compound & space group & system & functional & remark & result & experimental value \\
\hline
NbS$_2$ & - & two-dimensional crystal & DFT-PBE & without LO-TO splitting & highest optical phonon frequency at Γ 376 1/cm & - \\
SnReS3Se & P3m1 & - & PBE+D3(BJ) & - & theoretical density 6.560 g/cm^3; ⟨d$_{NN}$⟩ 2.520 Å; unit-cell edge length a 3.445 Å; cell parameter along the c axis 23.65 Å; average Sn-site bond length (6 nearest neighbors) 2.607 Å & - \\
tetragonal Mg$_2$HgZnO$_4$ & #99 & shear strain of +2.4% between the [110] and [001] directions & PBE+SOC & doubtful & DOS within ~0.2 eV of E$_F$ 0.032 states/eV per atom & - \\
monoclinic In$_2$Ga$_3$AlP$_6$ & #8 & - & DFT-PBE & - & electron effective mass m* 0.12 m_e & - \\
rhombohedral Mn$_5$Ag$_3$Al$_5$ & #160 & - & DFT-PBE & - & maximum local spin moment 3.370 μ_B & - \\
monoclinic TiNiGe$_2$Si$_2$ & #5 & at p = 5 GPa & PET-OMat-S (machine-learned potential) & - & cell volume per atom 14.0 Å³ per atom & - \\
MgCl2 & Fm-3m & - & GW (G0W0@PBE) & - & computed band gap 5.55 eV & MgCl2 (R-3m): band gap 7.5 eV (estimated from Cl K X-ray emission and absorption spectra) \\
TaS$_2$ & - & two-dimensional crystal & DFT-PBE & - & DOS within ~0.4 eV of E$_F$ 0.456 states/eV per atom; highest phonon frequency at q = 0 for the cell used in the calculation 365.2 1/cm & - \\
FeS & - & sheet, +1.5% uniaxial strain in its plane, at right angles to a shortest lattice vector & DFT-PBEsol & - & DOS within ~0.2 eV of E$_F$ 0.501 states/eV per atom; strain energy E$_s$ 0.649 meV atom⁻¹; uniaxial stress (tension positive) 0.655 N/m & - \\
cubic YHF & #216 & at p = 4 GPa & DFT (LDA) & - & cell volume per atom 11.8 Å³ per atom & - \\
Ta2ZnSn & Pmmm & +0.8% biaxial strain in the (001) plane & DFT (LDA) & - & DOS within ~0.2 eV of E$_F$ 0.553 states/eV per atom & - \\
orthorhombic MnIr$_2$NiAl$_4$ & #65 & - & PW91 & doubtful: it includes the strain energy of another functional's geometry & heat of formation -0.70 eV/atom & - \\
CsRbPtCl6 & F-43m & at 2 GPa & DFT-PBEsol & - & cell volume per atom 25.3 Å³ per atom & - \\
L10 MnPd & - & - & MS2 & - & DOS within ~0.4 eV of E$_F$ 0.385 states/eV per atom; maximum local spin moment 3.909 μ_B & MnPd (CuAuI type, P4/mmm): ordered moment 4.4 μB (for Mn, 298 K, neutron diffraction) \\
rhombohedral MgZn$_4$O$_5$ & #160 & (10$\bar{1}$0) plane strained biaxially by -1% & MACE-MPA-0 (machine-learned potential) & - & strain energy E$_s$ 1.454 meV atom⁻¹; average of the two in-plane principal stresses (tension taken as positive) -1.881 GPa & - \\
CuSiN₂ & I-42d & P = 2.5 GPa & RPBE & - & maximum local spin moment 0.450 μ_B & - \\